Calculations on In2AsSb [R-3m] (-1% biaxial strain in the (10-10) plane) with PET-OMAD-S (machine-learned potential) yield an atomic volume of 25 Å³ per atom.
In experiments on Hf0.5Ti0.5O2 (orthorhombic, Pbcn), the optical gap is 3.42 eV (film, as deposited, indirect allowed transition, XPS Hf:Ti 0.48:0.52, optical absorption). With DFT (PBEsol), we obtain for tetragonal ordered Hf0.5Ti0.5O2 [P-4m2] a theoretical band gap of 2.4 eV.
With DFT (PBEsol), we obtain for orthorhombic Al4Bi2O9 [Pbam] (+1% (001) biaxial strain) a largest O–ligand distance in the first coordination shell of 2.162 Å and an out-of-plane strain ε_⊥ for the (001) orientation of -0.481 %.
With DFT (PBEsol), we obtain for trigonal PbSSe2Sn2 [P-3m1] (-2.4% (11-20) biaxial strain) a softest optical mode frequency at q = 0 (negative if unstable) of 33.35 cm^-1.
Calculations on ReMoO6 [P4/nmm] (-4.5% biaxial strain in the (001) plane) with DFT (PBEsol) yield a density of states within about 0.4 eV of the Fermi energy of 0.175 states/eV per atom.
Calculations on In2GaSb3 [P3m1] (+4.5% biaxial strain in the (10-10) plane) with WC yield a density of states within about 0.2 eV of the Fermi energy of 0.058 states/eV per atom.
Calculations on TaW4C5 [P-6m2] with MACE-MPA-0 (machine-learned potential) yield a formation enthalpy of -0.1 eV atom⁻¹.
Calculations on Pd2Au [Cmcm] (at 4 GPa) with DFT (PBEsol) yield a unit cell dimension a of 3.907 Å, a b of 11.79 Å, a unit cell dimension c of 3.915 Å, a density ρ of 15.10 g/cm^3, a mean nearest-neighbour distance of 2.757 Å and a smallest first-neighbour distance of gold of 2.754 Å.
In the lab, HgO (Pnma) shows a band gap of 1.9 eV (powder). With hybrid DFT (HSE06), we obtain for HgO [P3121] a theoretical band gap of 2.6 eV.
Experiment gives unstrained NaSbO3 (R-3) a volume of 12.92 Å³/atom (diffraction). Calculations on ilmenite NaSbO3 [R-3] (+2.4% biaxial strain in the (0001) plane) with PET-OMAD-S (machine-learned potential) yield an atomic volume of 14 Å³ per atom.
Calculations on tetragonal Pd6ScTa [P4/mmm] (+1.5% uniaxial deformation along [001]) with DFT (LDA) yield a theoretical band gap of 0.0 eV.
Calculations on rhombohedral Cu3Ni3Sn2 [R-3m] (external pressure of 20 GPa) with DFT (PBE) yield a volumetric strain of -10.52 %.
With GFN1-xTB (tight binding), we obtain for cubic ordered Sn0.125Si0.875 [P-43m] (remark: without LO-TO splitting) a highest phonon wavenumber at q = 0 (without LO–TO splitting) of 437 cm^-1.
Calculations on trigonal BiMnSbV [P3m1] (external pressure of 2 GPa) with DFT (PBEsol) yield a unit cell dimension a of 3.962 Å, a unit cell dimension c of 5.837 Å, a density ρ of 9.136 g/cm^3, a mean nearest-neighbour distance of 2.687 Å and an average Bi-site bond length (6 nearest neighbors) of 2.746 Å.
Calculations on monoclinic Ni3Pd [C2/m] (uniaxially strained by +2.4% along [001], zero transverse strain) with revPBE yield a theoretical band gap of 0.0 eV.
Calculations on tetragonal Cu2FN [P-4m2] with PET-MAD-S 1.6 (machine-learned potential) yield a softest optical mode frequency at q = 0 (negative if unstable) of 53.27 cm^-1.
When BaO3Ti (P4mm) is measured, the density is 5800 kg/m³, or 5.8 g/cm³ (literature input to plate model) and a = 3.98, c = 4.03 Å (tetragonal). With DFT (PBE), we obtain for tetragonal BaO3Ti a density ρ of 5.823 g/cm^3, a mean nearest-neighbour distance of 2.088 Å, a unit cell dimension a of 3.986 Å and an average Ba-site bond length (4 nearest neighbors) of 2.802 Å.
With DFT (LDA), we obtain for orthorhombic CoNiPt2 [Pmmm] (-4.5% (001) biaxial strain, out-of-plane dimension fixed) a density of states within about 0.2 eV of the Fermi energy of 1.373 states/eV per atom, a ⟨v_F⟩ of 2.980 10⁵ m/s, a spin polarization ratio near the Fermi energy of -11.02 % and a maximum local spin moment of 1.483 μB.
With r2SCAN+D3(BJ), we obtain for ZrTiS3Se [P3m1] (-1% uniaxial strain along [11-20]) a strain-induced change in total energy of 0.991 meV per atom and a longitudinal stress in uniaxial tension (+) or compression (−) of -1.305 GPa.
With MACE-MPA-0+D3(BJ) (machine-learned potential), we obtain for CdCl2-type Cl2Mg (+2.4% (0001) biaxial strain, out-of-plane dimension fixed) a softest optical mode frequency at q = 0 (negative if unstable) of 149.3 cm^-1.
Calculations on cubic perovskite BaGeO3 [Pm-3m] (at 8 GPa) with rigid-ion Morse (force field) yield an atomic volume of 12 Å³ per atom.
With DFT (PBEsol), we obtain for monoclinic AuCu7In4 [P2/m] a formation enthalpy of 0.0 eV atom⁻¹.
Calculations on trigonal C6Si5Sn [P3m1] (-3.6% (10-10) biaxial strain, out-of-plane dimension fixed) with DFT (PBEsol) (remark: doubtful: the gap is so narrow that the bands may be inverted) yield an electron effective mass of 0.39 m0.
With rVV10, we obtain for HfGeSn2O8 [Pmm2] a hole effective mass (harmonic mean over directions) of 1.613 m0.
With PET-OMAD-S+D3(BJ) (machine-learned potential), we obtain for monoclinic Bi2Cd3Cl8S2 [C2/m] a Hill shear modulus of 12.92 GPa, an E_Hill of 34.60 GPa, a Hill-averaged Poisson ratio of 0.338, a longitudinal acoustic velocity (polycrystalline average) of 3.263 km/s, a polycrystalline transverse sound velocity of 1.612 km/s and a θ_D from the mean sound velocity of 185.4 K.
Calculations on rocksalt CsH with DFT (PBEsol) yield a low-frequency dielectric constant of 10.
Calculations on monoclinic ordered Ni2Ge0.25Si0.75 [Pm] with DFT (PBEsol) yield a formation enthalpy of -0.6 eV atom⁻¹.
Calculations on orthorhombic As2S2Sc2Zr [Pmmm] (+3% (010) biaxial strain) with DFT (PBE) yield a theoretical band gap of 0.0 eV.
With WC, we obtain for CsSbSe2 [P2/c] a hole effective mass (harmonic mean over directions) of 1.705 m0.
Calculations on Mn2P2O7 [P21/c] with DFT (LDA) (remark: not the ground state) yield a hole effective mass (harmonic mean over directions) of 1.639 m0 and a maximum local spin moment of 4.461 μB.
With DFT (PBEsol), we obtain for tetragonal In2Se4Zn [I-4] (+2% (001) biaxial strain, out-of-plane dimension fixed) a half-trace of the in-plane stress tensor (compression negative) of 1.465 GPa.
Calculations on monoclinic Al3As2InP2 [Pm] (+2.4% (001) biaxial strain) with MS2 yield a theoretical minimum direct energy gap of 1.567 eV.